Calculated properties

## CaCl₂ (calcium chloride) (No. 225)
revPBE+D3 results
cell volume per atom: 25.7 A^3/atom
measured: CaCl2 (Pnnm): volume = 28.09 Å³/atom (diffraction)

## B3 beryllium telluride
DFT-PBEsol results
shear modulus (VRH average): 41.48 GPa
isotropic Young's modulus in the Voigt–Reuss–Hill (VRH) scheme: 101.4 GPa
elastic modulus C11: 100.8 GPa
elastic modulus C12: 40.89 GPa
elastic modulus C44: 51.57 GPa
measured: BeTe (F-43m): C11 = 89 GPa (film, Raman frequencies of folded acoustic phonons)

## YSi2 (P6/mmm)
DFT (LDA) results
cell volume per atom: 18.2 A^3/atom
measured: volume = 17.53 Å³/atom (diffraction)

## cubic aluminum phosphide, +2% strain along the [111] axis, no transverse cell relaxation
DFT-PBEsol results
energy relative to the unstrained structure: 4.073 meV per atom
applied uniaxial stress (σ > 0 for tension): 3.223 GPa

## C₄Si₃Ti (No. 156)
PET-OMAD-S (machine-learned potential) results
elastic modulus C44: 61.45 GPa
Poisson's ratio (Hill): 0.271
polycrystalline longitudinal sound velocity: 9.917 km s⁻¹
vt (polycrystal): 5.557 km s⁻¹
Debye temperature from elastic constants: 828.2 K

## NaCl-type scandium monosulfide, under 2 GPa
DFT-PBEsol results
remark: doubtful
electrical resistivity at 300 K: 24.4 uOhm cm
measured: ScS (Fm-3m) at ambient pressure: resistivity = 20 μΩ cm (300 K)

## Al₃CoRh₂ (No. 164)
PET-OMAD-S (machine-learned potential) results
shear modulus (VRH average): 94.77 GPa
isotropic Young's modulus in the Voigt–Reuss–Hill (VRH) scheme: 243.3 GPa
maximum phonon frequency at Γ (simulation cell): 342.3 cm⁻¹
energy of mixing ΔE_mix (reference states: CoAl and RhAl, both in space group Pm-3m): 24.33 meV per atom
Poisson's ratio (Hill): 0.284
polycrystalline longitudinal sound velocity: 6.414 km s⁻¹

## sinoite (disilicon dinitride oxide), under 4 GPa
PET-OMAD-S (machine-learned potential) results
remark: without LO-TO splitting
highest-frequency Γ mode without LO–TO splitting: 1060 cm⁻¹

## C₂SiZr (No. 160), under uniaxial strain of +1.5% in the [0001] direction
DFT-PBEsol results
a-axis length: 3.274 angstrom
unit-cell edge length c: 17.13 angstrom
calculated density: 4.490 g/cc
mean NN distance: 1.980 angstrom
shortest C–neighbor distance in the first coordination shell: 1.914 angstrom
maximum first-shell C–neighbour separation r_max: 2.116 angstrom

## Se₂TlY (No. 140)
DFT-PBEsol results
me*: 0.30 m_e

## zinc-blende boron phosphide
DFT-PBEsol results
polycrystalline longitudinal sound velocity: 11.35 km s⁻¹
vt (polycrystal): 7.371 km s⁻¹
Debye temperature from elastic constants: 1065 K
measured: Debye temperature = 985 K

## rock-salt hafnium nitride
DFT-PBEsol results
a-axis length: 4.502 angstrom
calculated density: 14.02 g/cc
mean NN distance: 2.251 angstrom
shortest N–neighbor distance in the first coordination shell: 2.251 angstrom
maximum first-shell N–neighbour separation r_max: 2.251 angstrom
measured: a = 4.512 Å (cubic, 298 K, X-ray diffraction), density = 14 g/cm³